optB88-vdW gives WMoSe4 (space group P-6m2) (remark: without LO-TO splitting) a highest zone-center phonon of 334 cm-1. r2SCAN predicts that tetragonal potassium hexachlorostannate(IV) (+1.5% strain applied along the [001] axis) has a lattice constant a of 6.937 Å, a lattice constant c of 10.48 Å, a density of 2.698 g/cm³, a mean distance to the nearest neighbour of 2.634 Å, a shortest distance from Sn to its first shell of neighbours of 2.440 Å and a longest distance from Sn to its first shell of neighbours of 2.464 Å. Experimentally, unstrained K2SnCl6 (P4/mnc) has a = 7.058, c = 9.978 Å (diffraction). Experimentally, unstrained K2SnCl6 (cubic, Fm-3m) has a density of 2.71 g/cm³. PBE predicts that ZrNbO4 (zirconium niobium oxide) (space group P21/m) has a calculated band gap of 0.00 eV. LDA predicts that Zn5S4Se (space group R3m) has a hole mass (harmonic mean over directions) of 0.391 m_e. PBEsol predicts that Ti7NiSi8 (titanium nickel silicide) (space group Pm) has a volume of 14.2 Å³/atom. PBE predicts that CaPbTe2 (space group P4/mmm) has a bulk modulus of 38 GPa. PBE gives ordered PtGe0.5Si0.5 (space group Pmma) (remark: doubtful) a density of states within about 0.2 eV of the Fermi level of 0.184 states/eV per atom. PBE+D3(BJ) predicts that GaAlB2N4 (space group P3m1) (under an applied pressure of 2 GPa) has a lattice constant a of 2.604 Å, a lattice constant c of 13.27 Å, a density of 3.715 g/cm³, a mean distance to the nearest neighbour of 1.744 Å, a shortest distance from N to its first shell of neighbours of 1.504 Å and a longest distance from N to its first shell of neighbours of 2.098 Å.